GGA-PBE gives MoFe₃B₃ (Cmcm) a largest local magnetic moment (spin contribution) of 1.800 Bohr magnetons. r2SCAN meta-GGA predicts that Ag₃AuV₂O₆ (Pc) has a largest local magnetic moment (spin contribution) of 1.090 Bohr magnetons. GGA-PBEsol predicts that Sr₄RuIrO₈ (C2/m) (-1% biaxial strain parallel to (010)) (remark: doubtful) has a largest local magnetic moment (spin contribution) of 0.580 Bohr magnetons. Experimentally, PbFe0.5Nb0.5O3 (alloy, rhombohedral perovskite, R3) has an ordered moment of 2.55 μB (polycrystal, for Fe, 4.2 K, neutron diffraction). GGA-PBE predicts that Pb₂FeNbO₆ (Pmm2) (remark: doubtful) has a largest local magnetic moment (spin contribution) of 3.920 Bohr magnetons. GGA-PBE gives LiMn₂N₂F₂ (Cm) (+0.5% biaxial strain parallel to (001)) (remark: not the ground state) a largest local magnetic moment (spin contribution) of 3.764 Bohr magnetons, a strain energy E_s of 0.211 meV atom⁻¹ and an average in-plane stress (σ_xx + σ_yy)/2 (tensile > 0) of 0.925 GPa. LAK gives HfVTi₂O₈ (Cmm2) (-0.5% biaxial strain parallel to (100)) a largest local magnetic moment (spin contribution) of 0.966 Bohr magnetons. GGA-PBE predicts that Ta₆RuCo₆Ga₁₆ (Fm-3m) has a largest local magnetic moment (spin contribution) of 0.000 Bohr magnetons. GGA-PBE gives Ba₂FeNbO₆ (I4/mmm) a largest local magnetic moment (spin contribution) of 4.144 Bohr magnetons. PBE+U gives Na₄Li₂Mn₃O₆ (C2/c) a largest local magnetic moment (spin contribution) of 4.510 Bohr magnetons. GGA-PBEsol predicts that MnPt₂Pd₉ (P-3m1) has a largest local magnetic moment (spin contribution) of 3.928 Bohr magnetons. HSE06 hybrid DFT predicts that a sheet of CdMnCl4 (+3.6% biaxial strain in its plane) has a largest local magnetic moment (spin contribution) of 4.571 Bohr magnetons. PBE+D3(BJ) predicts that Ti₂ReMoS₈ (P3m1) has a largest local magnetic moment (spin contribution) of 0.312 Bohr magnetons. r2SCAN+rVV10 predicts that HfZr₂VO₈ (Amm2) has a largest local magnetic moment (spin contribution) of 1.028 Bohr magnetons. DFT-LDA gives Cd₂Mn₂SeTe₃ (Cm) (+4.5% biaxial strain parallel to (001)) a largest local magnetic moment (spin contribution) of 4.746 Bohr magnetons. GGA-PBE predicts that CdMnSeTe (P3m1) (keeping the CdZnSeTe lattice) has a largest local magnetic moment (spin contribution) of 4.234 Bohr magnetons. Measurements on CrSBr (orthorhombic FeOCl-type, Pmmn) at ambient pressure find an ordered moment of 3.09 μB (for Cr, 1.8 K, neutron powder diffraction). HSEsol predicts that CrSBr (Pmmn) (at 6 GPa) has a largest local magnetic moment (spin contribution) of 3.057 Bohr magnetons. r2SCAN+rVV10 gives MnHgSe₂ (Cm) (+3% uniaxial deformation along [001]) a largest local magnetic moment (spin contribution) of 4.294 Bohr magnetons. r2SCAN meta-GGA gives NaCoNiF₆ (P4₂nm) a largest local magnetic moment (spin contribution) of 3.200 Bohr magnetons. PBE+U gives LiYVO₄ (P4/nmm) a largest local magnetic moment (spin contribution) of 0.980 Bohr magnetons. PBE+U gives Pb₃Fe₂CrO₈ (P2₁) a largest local magnetic moment (spin contribution) of 4.250 Bohr magnetons. r2SCAN meta-GGA predicts that MgMn₃O₇ (R-3) has a largest local magnetic moment (spin contribution) of 2.930 Bohr magnetons. PBE+U gives LiCr3O2F6 (P21/c) a largest local magnetic moment (spin contribution) of 2.920 Bohr magnetons. GGA-PBEsol predicts that SrCoSeO₂ (P4/mmm) (keeping the SrCoSO₂ lattice) has a largest local magnetic moment (spin contribution) of 1.810 Bohr magnetons. HSE06 hybrid DFT predicts that SrMnS₃ (P6₃mc) has a largest local magnetic moment (spin contribution) of 3.384 Bohr magnetons. r2SCAN meta-GGA predicts that K2Nb4V2O13 (C2/m) has a largest local magnetic moment (spin contribution) of 2.380 Bohr magnetons. In experiments on MnS (α, Fm-3m), the ordered moment is 5 μB (for Mn, 4.2 K). GGA-PBEsol predicts that MnS (P6₃/mmc) has a largest local magnetic moment (spin contribution) of 4.035 Bohr magnetons. LDA+U gives BaSrMn2O6 (P-6m2) (-2.4% uniaxial strain along [1-100]) (remark: not the ground state) a largest local magnetic moment (spin contribution) of 2.995 Bohr magnetons. GGA-PBE predicts that rutile MoO₂ (+1.2% uniaxial deformation along [001]) has a largest local magnetic moment (spin contribution) of 1.145 Bohr magnetons, a strain energy E_s of 1.625 meV atom⁻¹ and a uniaxial stress σ (positive in tension) of 4.038 GPa. PBE+U predicts that Ba₅Ni₄NO₁₃ (Pm) has a largest local magnetic moment (spin contribution) of 1.610 Bohr magnetons. r2SCAN meta-GGA predicts that NaFeAsO₄ (R-3) has a largest local magnetic moment (spin contribution) of 3.660 Bohr magnetons. When NaMnAs (P4/nmm) is measured, the ordered moment is 4 μB (tetragonal Cu2Sb-type, powder, for Mn, neutron diffraction). GGA-PBEsol gives NaMnAs (P4/nmm) a largest local magnetic moment (spin contribution) of 3.322 Bohr magnetons. r2SCAN meta-GGA predicts that SrMn2Sb2O8 (R-3) has a largest local magnetic moment (spin contribution) of 4.500 Bohr magnetons.